Calculated properties

MgHgZn<sub>3</sub>Te<sub>5</sub> [#8], neutral Va<sub>Zn</sub> (site 2 of 3), 30-site supercell by vdW-DF-cx -> theoretical gap between the highest occupied and lowest unoccupied levels 0.000 eV
BaSe<sub>3</sub> [#7], neutral Va<sub>Se</sub> (site 2 of 3), 32-site supercell by GW (G0W0@PBEsol) -> theoretical largest spacing between adjacent energy levels near the Fermi level 1.520 eV, theoretical gap between the highest occupied and lowest unoccupied levels 1.520 eV; vs observed: undoped BaSe3 (P-421m): band gap 1.6 eV (powder, optical absorption edge)